La2Zn2PSbO2 (P4mm), +3% uniaxial strain along [100], other dimensions held / GGA-PBEsol (remark: without LO-TO splitting) / highest zone-center phonon: 403 cm-1
LiRuBr6 (R-3) / GGA-PBEsol (remark: not the ground state; doubtful) / formation energy: -0.65 eV/atom
CsOsF6 (R-3m) / MS-B86bl / volume: 22.0 Å³/atom
FePt2Ni (P4/mmm) / r²SCAN / formation energy: -0.31 eV/atom
MgTiZn (P4/nmm) / MACE-MPA-0 (machine-learned potential) (remark: doubtful: it relaxed to a cell whose proportions differ from the given one's by over 8%) / bulk modulus: 65 GPa
InGa2BSb4 (Pm), +2% biaxial strain in the (001) plane / GGA-PBEsol / energy relative to the unstrained cell: 7.206 meV/atom / mean in-plane stress, positive in tension: 2.076 GPa
BaMgZrSe4 (P4/nbm) / HSE / calculated band gap: 3.35 eV
Co8N (Fm-3m) / optB86b-vdW (remark: doubtful: it includes the strain energy of another functional's geometry) / formation energy: 0.01 eV/atom
Li3HF2 (P-3m1) / r²SCAN / volume: 8.0 Å³/atom
ordered Ge0.75Sn0.25O2 (C2/m) / r²SCAN / shear modulus (Hill average): 130.3 GPa / Young's modulus (Hill average): 330.6 GPa / Poisson's ratio (Hill average): 0.268 / longitudinal speed of sound in a polycrystal: 8.001 km/s / transverse speed of sound in a polycrystal: 4.504 km/s
CrB-type NbB (Cmcm), +1.5% biaxial strain in the (010) plane / r²SCAN / volume: 11.7 Å³/atom [lab value: unstrained NbB (Cmcm): volume 11.39 Å³/atom (diffraction)]
In5GaAs6 (P31m) / optB88-vdW (remark: doubtful: it includes the strain energy of another functional's geometry) / formation energy: -0.21 eV/atom
Fe3PtCo2 (Cmmm) / GGA-PBEsol (remark: without LO-TO splitting) / highest zone-center phonon: 284 cm-1
D022 TaAl3, -1.5% biaxial strain in the (100) plane / HSE / calculated band gap: 0.00 eV [lab value: unstrained TaAl3 (I4/mmm): band gap 0 eV (metallic, no gap)]
Pt, +3% uniaxial strain along [111] / GGA-PBEsol / density of states within about 0.2 eV of the Fermi level: 1.751 states/eV per atom / mean Fermi velocity: 4.315 10⁵ m/s / Drude plasma energy (mean over directions): 8.887 eV / Drude plasma energy (in the basal plane): 9.165 eV / Drude plasma energy (along c): 8.303 eV / resistivity times mean free path, ρλ (mean over directions): 3.571 10⁻¹⁶ Ω m² [lab value: unstrained Pt (fcc, Fm-3m): plasma energy 5.15 eV (optical)]
Ba2SrLa4O9 (R3) / BEEF-vdW (remark: doubtful) / hole mass (harmonic mean over directions): 3.085 m_e